{"formula": "molybdenum dinitride", "sg": "#187", "xc": "QSGW with the vertex", "band gap by QSGW with the vertex [eV]": 1.23, "least direct gap by QSGW with the vertex [eV]": 1.58}
{"formula": "silver orthothiophosphate", "sg": "#31", "xc": "QSGW with the vertex", "band gap by QSGW with the vertex [eV]": 2.63, "least direct gap by QSGW with the vertex [eV]": 2.63, "experiment": "band gap 2.43 eV (powder, diffuse reflectance), optical gap 2.43 eV (at room temperature, by diffuse reflectance)"}
{"formula": "ordered MgTe0.5Se0.5", "sg": "#160", "xc": "QSGW with the vertex", "band gap by QSGW with the vertex [eV]": 3.54, "least direct gap by QSGW with the vertex [eV]": 3.54}
{"formula": "chalcopyrite ZnSiAs2", "sg": "I-42d", "xc": "QSGW with the vertex", "band gap by QSGW with the vertex [eV]": 2.03, "least direct gap by QSGW with the vertex [eV]": 2.03, "experiment": "band gap 1.7 eV (chalcopyrite, 300 K, direct), smallest direct gap 2.13 eV (300 K, A transition, electroreflectance)"}
{"formula": "InTeS", "sg": "#14", "xc": "QSGW with the vertex", "band gap by QSGW with the vertex [eV]": 0.71, "least direct gap by QSGW with the vertex [eV]": 1.22}
{"formula": "Ag2HgSnSeS3", "sg": "#8", "xc": "QSGW with the vertex", "band gap by QSGW with the vertex [eV]": 1.05, "least direct gap by QSGW with the vertex [eV]": 1.05}
{"formula": "zincblende zinc telluride", "xc": "QSGW with the vertex", "band gap by QSGW with the vertex [eV]": 2.81, "least direct gap by QSGW with the vertex [eV]": 2.81, "experiment": "band gap 2.2 eV (sphalerite), band gap 2.39 eV (2 K)"}
{"formula": "Rb3I2Br", "sg": "#71", "xc": "QSGW with the vertex", "band gap by QSGW with the vertex [eV]": 6.89, "least direct gap by QSGW with the vertex [eV]": 6.89}
{"formula": "ordered GaSb0.5P0.5", "sg": "#122", "xc": "QSGW with the vertex", "band gap by QSGW with the vertex [eV]": 1.78, "least direct gap by QSGW with the vertex [eV]": 1.82}
{"formula": "Cd3Te2S", "sg": "#44", "xc": "QSGW with the vertex", "band gap by QSGW with the vertex [eV]": 1.78, "least direct gap by QSGW with the vertex [eV]": 1.78}
{"formula": "Ca6Si2O", "sg": "P21/c", "xc": "QSGW with the vertex", "band gap by QSGW with the vertex [eV]": 0.99, "least direct gap by QSGW with the vertex [eV]": 1.32}
{"formula": "Al2BiAs", "sg": "#122", "xc": "QSGW with the vertex", "band gap by QSGW with the vertex [eV]": 1.77, "least direct gap by QSGW with the vertex [eV]": 1.77}